Computed values

crystal & space group & system & method & remark & result & expt. \\
\hline
W3GeSi5 & Cm & - & PBEsol & - & average bond length from W to its 10 closest atoms 2.629 Å & - \\
4H-SiC & P63mc & (10-10) surface, 5.3 Å film, hydrogen-capped & PBEsol & - & E$_{surf}$ with the bulk solid and H$_{2}$ molecules as reference states -0.018 J/m^2 & - \\
Ge3Si3N8 & P-6 & In substituting for Si, 1 in 6 & r2SCAN & - & largest on-site spin moment 0.152 μB & - \\
ordered BaSe$_{1.5}$S$_{0.5}$ & P1, No. 1 & - & PBE & - & polycrystalline longitudinal sound velocity 3.251 km s⁻¹; polycrystalline shear wave velocity 1.658 km s⁻¹; Θ$_{D}$ (elastic) 172.4 K & - \\
ordered Mg$_{0.25}$Cd$_{0.75}$O & P$\bar{4}$3m, No. 215 & neutral Cd$_{\mathrm{i}}$ defect, 32-atom supercell, referenced to the pure elements & SevenNet-0+D3(BJ) (machine-learned potential) & - & defect formation enthalpy ΔH$_{f}$ 1.83 eV & - \\
B2 AuMg(110) & Pm$\bar{3}$m, No. 221 & 13.8 Å thin film & LDA (VWN) & - & near-Fermi-level density of states (DOS, window half-width ≈ 0.2 eV) 0.291 states/eV per atom & - \\
N$_{2}$SiZn(11$\bar{2}$0) & P3m1, No. 156 & 4.6 Å thin film & PBE & - & valence band maximum below the vacuum level 5.57 eV & - \\
BiSb$_{3}$Te$_{6}$ & Cm, No. 8 & nanosheet, 2-layer slab & PBE+D3(BJ) & - & cleavage energy E$_{cl}$ 0.63 J/m^2 & - \\
Al$_{3}$As$_{2}$GaSb$_{2}$ & Amm2, No. 38 & - & optB88-vdW & doubtful: it includes the strain energy of another functional's geometry & enthalpy of mixing ΔH$_{mix}$ from the Amm2 end members GaAl$_{3}$As$_{4}$ and GaAl$_{3}$Sb$_{4}$ 33.62 meV per atom & - \\
ordered Si$_{0.5}$Sn$_{0.5}$ & P1, No. 1 & neutral H$_{\mathrm{i}}$ defect, 32-atom simulation cell & r2SCAN & - & near-Fermi-level density of states (DOS, window half-width ≈ 0.4 eV) 0.115 states/eV per atom & - \\
AgAl$_{2}$Cu$_{2}$Ni & P4mm, No. 99 & - & SevenNet-0 (machine-learned potential) & - & E$_{form}$ -0.29 eV/atom & - \\
Al$_{2}$As$_{4}$Ga$_{3}$Sb & Cm, No. 8 & Si$_{\mathrm{As}}$ defect (site 2 of 4), 1 of 12 replaced & PBEsol & - & calculated HOMO-LUMO gap 0.000 eV & - \\
Al$_{3}$N$_{8}$Sc$_{3}$Y$_{2}$ & Pmm2, No. 25 & - & PBE & - & calculated bandgap energy 0.55 eV & - \\
CuPt-ordered In$_{0.5}$Ga$_{0.5}$P & - & Zn$_{\mathrm{In}}$ defect, 1 of 7 replaced & PBEsol & - & a 3.958 Å; length of lattice vector c 19.64 Å; doped-site bond distance d$_{avg}$, averaged over the 4 nearest neighbours 2.336 Å; per-atom volume change ΔV/V$_{0}$ -2.206 % & - \\
ordered Sn$_{0.75}$Ge$_{0.25}$O$_{2}$ & Cmmm, No. 65 & neutral V$_{\mathrm{Sn}}$ defect (site 1 of 2), 24-atom simulation cell & PBE & - & calculated widest band gap in the vicinity of the Fermi level 0.707 eV; calculated HOMO-LUMO gap 0.000 eV & - \\
alpha-MoSi$_{2}$ & I4/mmm, No. 139 & - & PBE & - & a 3.217 Å; length of lattice vector c 7.874 Å & a = 3.205, c = 7.845 Å (tetragonal MoSi2-type, powder X-ray diffraction) \\
CoNiSi$_{2}$(001) & P2$_{1}$, No. 4 & 4.4 Å thin film & AM05 & doubtful: it includes the strain energy of another functional's geometry & surface energy σ 1.81 J/m^2 & - \\
CuFeO$_{3}$Sr & Amm2, No. 38 & - & MACE-MPA-0 (machine-learned potential) & without LO-TO splitting & ω$_{max}$(Γ) 492 cm⁻¹ & - \\
GeSiSn(001) & C2/m, No. 12 & 16.0 Å layer with hydrogen surface passivation & r²SCAN+D3(BJ) & - & valence band maximum below the vacuum level 4.70 eV & - \\
As$_{2}$BeGe & R3m, No. 160 & - & PET-MAD-S 1.6 (machine-learned potential) & - & elastic stiffness coefficient c$_{44}$ 44.15 GPa & - \\
HfS$_{2}$ & - & nanosheet & HSE03 & - & valence band maximum below the vacuum level 6.88 eV & - \\
In2O3 & - & (0001) film, about 10 Å thick, with Y for the outermost In & PBE & - & valence band maximum below the vacuum level 3.73 eV & - \\
Cs$_{2}$FH & R$\bar{3}$m, No. 166 & - & PET-MAD-S 1.6 (machine-learned potential) & - & compression modulus 15 GPa & - \\
ordered KCl$_{0.5}$Br$_{0.5}$(110) & P4/mmm, No. 123 & 9.8 Å thin film & HSE06@PBE & - & calculated min. direct gap 5.716 eV & - \\
zabuyelite (CLi$_{2}$O$_{3}$) & C2/c, No. 15 & (001) face, 5.8 Å thin film & RPBE & - & conduction band minimum below the vacuum level 1.01 eV & - \\
Ge$_{2}$Si$_{4}$W$_{3}$ & I4/mmm, No. 139 & neutral V$_{\mathrm{Ge}}$ defect, 36-atom simulation cell & PBEsol & - & near-Fermi-level density of states (DOS, window half-width ≈ 0.4 eV) 0.287 states/eV per atom & - \\
MgZn3O4 & P-4m2 & N substituting for O (next to 4 Zn), 1 in 16 & revPBE+D3(BJ) & doubtful & total spin magnetic moment of the cell 0.333 μB; largest on-site spin moment 0.158 μB & - \\
NaMnP & P4/nmm & (100) surface, 3.8 Å film & PBE & - & mean nearest-neighbour (NN) spacing 2.458 Å; slab thickness between the outermost nuclei 2.437 Å; minimum interatomic distance 2.228 Å & - \\
TaNbW2O8 & Cmm2 & (010) surface, 7.0 Å film & PET-OMAD-S (machine-learned potential) & - & surface energy σ 1.43 J/m^2 & - \\
B3 OZn(110) & - & 6.5 Å thin film & SevenNet-0 (machine-learned potential) & - & surface energy σ 0.86 J/m^2 & - \\
CSSiZn & - & slab model of the (11$\bar{2}$0) surface, slab thickness of about 8 Å, surface indexed in the ordered cell & rSCAN & - & valence band maximum below the vacuum level 5.00 eV & - \\
rhombohedral LaAlO3 & R-3c & - & SevenNet-l3i5 (machine-learned potential) & - & E$_{form}$ -3.32 eV/atom & formation enthalpy -1801.6 kJ/mol (perovskite, 298 K) \\